First-principles data

When rutile-type RuO2 ((001) in-plane biaxial strain of -0.75%) is calculated with DFT (PBEsol), the mean atomic volume is 10.2 Å³/atom. Experiment gives unstrained RuO2 (P42/mnm) a volume of 10.45 Å³/atom (diffraction). We ran HSE06+D3 on CdI2-type SiS2 [P-3m1] ((0001) in-plane biaxial strain of +3%) and found that its softest optical mode frequency at q = 0 (negative if unstable) is 238.4 cm⁻¹. When Ga [Cmcm] (at a pressure of 9 GPa) is calculated with hybrid DFT (HSE06), the mean atomic volume is 16.5 Å³/atom. Experimentally, Ga (Cmcm) at ambient pressure has a volume of 18.68 Å³/atom (257 K, diffraction). When the niobium tin sulfide NbSn3S8 [P-3m1] (at a pressure of 1 GPa) is calculated with mBEEF, the electronic density of states near the Fermi level (within about 0.4 eV) is 0.289 states/eV per atom. When Lu2C3N6 [C2/m] (cell parameters taken from Y2C3N6) is calculated with DFT (r2SCAN), the average nearest-neighbor distance ⟨dNN⟩ is 1.428 Å and the mean bond length between the Lu site and its 7 nearest neighbours is 2.426 Å. We ran DFT (r2SCAN) on TaNbCo6Al4 [I4/mmm] (-0.75% biaxial strain in the (001) plane) (remark: without LO-TO splitting) and found that its highest-frequency Γ mode without LO–TO splitting is 420 cm⁻¹. We ran DFT (r2SCAN) on intermetallic RuPtAl2 [P4/mmm] and found that its mean atomic volume is 13.6 Å³/atom. We ran DFT (PBEsol) on Ba2V3O9 [P21] (+2.25% uniaxial strain along [001]) (remark: doubtful: the gap is so narrow that the bands may be crossed or inverted) and found that its calculated bandgap energy is 0.02 eV. When Ga2AsN [Pmc21] is calculated with DFT (PBEsol), the calculated bandgap energy is 0.00 eV. When intermetallic ZrCo3Al2 [P4/mmm] is calculated with DFT (PBEsol), the mean atomic volume is 12.6 Å³/atom. We ran LDA+SOC on LiLaSTe [P3m1] and found that its ΔHf is -1.65 eV/atom. We ran r²SCAN+SOC on wolframite InTaO4 [P2/c] (uniaxial strain ε = +1% along [010]) and found that its E_strain is 0.634 meV/atom and its σ (uniaxial, tension positive) is 1.680 GPa. We ran SCAN+rVV10 on intermetallic TiNiCuAl [F-43m] and found that its electronic density of states near the Fermi level (within about 0.2 eV) is 0.476 states/eV per atom and its average vF is 3.468 10⁵ m/s. When Ti6InSb2 [P-62m] is calculated with hybrid DFT (HSE06), the calculated bandgap energy is 0.00 eV. When the calcium vanadium oxide Ca2VO4 [I4/mmm] is calculated with SevenNet-l3i5 (machine-learned potential), the softest optical mode frequency at q = 0 (negative if unstable) is 70.13 cm⁻¹. When MgGaAlSeSTe2 [P1] ((010) in-plane biaxial strain of +1.5%) is calculated with DFT (r2SCAN), the mean atomic volume is 28.8 Å³/atom.